Compound; Symmetry; Method; Result; lab value
B1 cesium fluoride; -; r2SCAN-L; cell length a 5.999 Å; a = 6.01 Å (cF8)
stage-1 rubidium graphite; -; revPBE; "cell length a 4.991 Å; b 8.649 Å; unit cell dimension c 23.482 Å"; a = 4.95, c = 22.78 Å (on the paper's own axes)
cubic Hf3N4; I-43d; BLYP; cell length a 6.853 Å; a = 6.701 Å (Th3P4 type)
pyrite-type OsS2; Pa-3; r2SCANh; cell length a 5.620 Å; a = 5.62 Å
D024 TiPd3; P63/mmc; vdW-DF3-opt2; "cell length a 5.505 Å; unit cell dimension c 8.992 Å"; a = 5.49, c = 8.98 Å (DO24)
Ca2N (dicalcium nitride); No. 166; HSEsol; "cell length a 3.565 Å; unit cell dimension c 19.198 Å"; a = 3.624, c = 19.1 Å (powder diffraction)
zircon-type yttrium chromate(V); -; rev-vdW-DF2; "cell length a 7.124 Å; unit cell dimension c 6.255 Å"; a = 7.089, c = 6.281 Å (zircon, 300 K, powder XRD)
Ga2EuSe4; No. 70; rVV10; "cell length a 13.015 Å; b 21.478 Å; unit cell dimension c 21.587 Å"; a = 12.736, b = 21.336, c = 21.579 Å (diffraction, on the paper's own axes)